Computed values

Formula  Symmetry  Case  experimental value  Theory  Remark  Result
ordered ZnS0.2Te0.8  R-3m, #166  -  -  DFT-PBEsol  -  reflectance (589 nm) 39.01 %; RI at 589 nm 4.069; extinction coefficient at 589 nm 0.995; RI at 193 nm 1.241; extinction coefficient at 193 nm 2.166
As3GaIn5Sb3  Pmm2, #25  -  -  DFT-r2SCAN  -  reflectance (589 nm) 39.08 %; RI at 589 nm 3.947; RI at 193 nm 0.957; extinction coefficient at 193 nm 2.238
chromium germanide Cr7Ge  Pm-3, #200  -  -  DFT-PBEsol  -  reflectance (589 nm) 66.98 %; RI at 589 nm 4.074; RI at 193 nm 1.143; extinction coefficient at 193 nm 2.472
MoCl3  Pm-3m  at 1 GPa  -  DFT-r2SCAN  doubtful: two programs disagree under PBEsol  reflectance (589 nm) 27.34 %; RI at 589 nm 0.360; extinction coefficient at 589 nm 0.363
cadmium nitride  P-3m1, #164  -  -  DFT-r2SCAN  -  reflectance (589 nm) 32.50 %; RI at 589 nm 3.361; extinction coefficient at 589 nm 0.948; RI at 193 nm 1.932; extinction coefficient at 193 nm 1.311
Al3As8B3Ga2  P-6m2, #187  -  -  v2-sregTM  -  reflectance (589 nm) 30.08 %; RI at 589 nm 2.443; extinction coefficient at 589 nm 1.457; RI at 193 nm 1.334; extinction coefficient at 193 nm 2.214
FN2Na2  C2/m, #12  -  -  DFT-PBEsol  -  reflectance (589 nm) 32.18 %; RI at 589 nm 0.424; extinction coefficient at 589 nm 0.688; RI at 193 nm 1.760; extinction coefficient at 193 nm 0.213
SrPdNiBiSb  P4/nmm  -  -  DFT-r2SCAN  -  reflectance (589 nm) 47.73 %; RI at 589 nm 1.445; extinction coefficient at 589 nm 2.254; RI at 193 nm 1.606; extinction coefficient at 193 nm 1.902
cobalt platinum nickel silicide CoPt2Ni3Si6  P4mm, #99  +1% uniaxial deformation along [110], cell otherwise fixed  -  DFT-r2SCAN  -  reflectance (589 nm) 51.21 %; RI at 589 nm 3.474; extinction coefficient at 589 nm 2.909; RI at 193 nm 1.974; extinction coefficient at 193 nm 2.497
ordered Cd0.25Zn0.75O  P-4m2, #115  ε_biax = -2.25% in the (001) plane, all other strains zero  -  DFT-HSE06  -  reflectance (589 nm) 14.09 %; RI at 589 nm 2.157; extinction coefficient at 589 nm 0.277; RI at 193 nm 1.862; extinction coefficient at 193 nm 0.325
zinc germanium nitride  R-3m, #166  -  ZnGeN2 (alloy, P63mc): refractive index = 2.35 (film, at 632.8 nm, rutile prism coupling)  DFT-r2SCAN  -  reflectance (589 nm) 47.69 %; extinction coefficient at 589 nm 1.663; RI at 193 nm 1.581
TaPt7  C2/m  -  -  DFT-r2SCAN  -  reflectance (589 nm) 67.07 %; RI at 589 nm 3.334; extinction coefficient at 589 nm 4.660; RI at 193 nm 1.353; extinction coefficient at 193 nm 1.781
intermetallic WNi3AlGa  P4mm, #99  -  -  DFT-r2SCAN  -  reflectance (589 nm) 46.63 %; RI at 589 nm 3.095; extinction coefficient at 589 nm 2.535; RI at 193 nm 1.801; extinction coefficient at 193 nm 2.365
vanadium molybdenum silicide V5MoSi2  P-4m2, #115  -  -  DFT-r2SCAN  -  reflectance (589 nm) 59.39 %; RI at 589 nm 4.167; extinction coefficient at 589 nm 3.787; RI at 193 nm 1.689; extinction coefficient at 193 nm 2.278
sodium beryllium zinc phosphide NaBe2Zn2P3  C2/m, #12  ordered R-3m structure with 67% unlike-atom pairs  -  DFT-HSE06  -  reflectance (589 nm) 28.00 %; RI at 589 nm 3.244; extinction coefficient at 589 nm 0.096; RI at 193 nm 1.612; extinction coefficient at 193 nm 3.086
C2Ge2TaTi3  Pmm2, #25  -0.8% uniaxial deformation along [001]  -  DFT-PBEsol  -  reflectance (589 nm) 49.69 %; RI at 589 nm 3.806; extinction coefficient at 589 nm 2.676; RI at 193 nm 1.596; extinction coefficient at 193 nm 2.546
germanium monotelluride  Pm-3m, #221  -  GeTe (R3m): refractive index = 6 (polycrystal, 298 K, zero-frequency limit, electronic part only)  DFT-r2SCAN  -  reflectance (589 nm) 70.42 %; RI at 589 nm 3.421; extinction coefficient at 589 nm 5.168; RI at 193 nm 0.839; extinction coefficient at 193 nm 2.232
intermetallic Y2Pt4ZnGa3  P-4m2, #115  -  -  DFT-PBEsol  -  reflectance (589 nm) 57.59 %; RI at 589 nm 1.836; extinction coefficient at 589 nm 3.045; extinction coefficient at 193 nm 1.807
intermetallic TiNi4Al5  P4/mmm, #123  +2% (001) biaxial strain  -  TM  -  reflectance (589 nm) 48.67 %; RI at 589 nm 2.480; extinction coefficient at 589 nm 2.686; RI at 193 nm 1.601; extinction coefficient at 193 nm 2.335
1T-palladium diselenide  -  +2% uniaxial deformation along [1-100], cell otherwise fixed  -  DFT-r2SCAN  -  reflectance (589 nm) 64.09 %; RI at 589 nm 3.279; extinction coefficient at 589 nm 4.268; RI at 193 nm 1.475; extinction coefficient at 193 nm 0.678
GeMg4O5  I4/mmm  at 5 GPa  -  DFT-PBEsol  doubtful  reflectance (589 nm) 15.15 %; extinction coefficient at 589 nm 0.483
Sr2BiSbO6  R-3  -  -  HSE06+BSE  -  reflectance (589 nm) 16.16 %; RI at 589 nm 2.344
intermetallic NbIrCuAl  P42/mmc, #131  -  -  DFT-PBEsol  -  reflectance (589 nm) 49.75 %; RI at 589 nm 3.267; extinction coefficient at 589 nm 2.793; RI at 193 nm 1.720; extinction coefficient at 193 nm 2.603
Cl6IRb  R-3m, #166  -  -  DFT-r2SCAN  doubtful: two programs disagree under PBEsol  reflectance (589 nm) 24.65 %; extinction coefficient at 589 nm 0.041
Cs3FS  Pm-3m, #221  -  -  G0W0+BSE  -  reflectance (589 nm) 11.30 %; RI at 589 nm 2.013
Pb2MgSnS4  Pmm2  -  -  DFT-PBEsol  -  reflectance (589 nm) 45.99 %; RI at 589 nm 4.463; extinction coefficient at 589 nm 1.790; RI at 193 nm 1.346; extinction coefficient at 193 nm 1.858
SSe7Sn3Ti  Pm, #6  -1.6% (001) biaxial strain  -  r2SCAN+rVV10  -  reflectance (589 nm) 29.09 %; RI at 589 nm 3.102; extinction coefficient at 589 nm 0.820; RI at 193 nm 2.025; extinction coefficient at 193 nm 2.333
palladium tin sulfide Pd2SnS6  C2/m, #12  -  -  rev-vdW-DF2  -  reflectance (589 nm) 56.60 %; RI at 589 nm 3.719; extinction coefficient at 589 nm 3.465; RI at 193 nm 1.710; extinction coefficient at 193 nm 1.447
intermetallic TaRhAu  I4mm, #107  -  -  DFT (LDA)  -  reflectance (589 nm) 51.09 %; RI at 589 nm 5.279; extinction coefficient at 589 nm 1.935; RI at 193 nm 1.617; extinction coefficient at 193 nm 2.402
intermetallic Mg3PtAg2  P4/mmm, #123  -  -  DFT-r2SCAN  -  reflectance (589 nm) 73.41 %; RI at 589 nm 1.333; extinction coefficient at 589 nm 3.823; RI at 193 nm 0.819; extinction coefficient at 193 nm 1.387
Sc2Ge2O5  P-3m1  -  -  SG4  -  reflectance (589 nm) 25.28 %; RI at 589 nm 2.959; extinction coefficient at 589 nm 0.409; RI at 193 nm 1.995; extinction coefficient at 193 nm 1.944
NaCl-type magnesium telluride  -  +1% uniaxial deformation along [001]  -  HSE06+BSE  -  reflectance (589 nm) 30.06 %; RI at 589 nm 3.428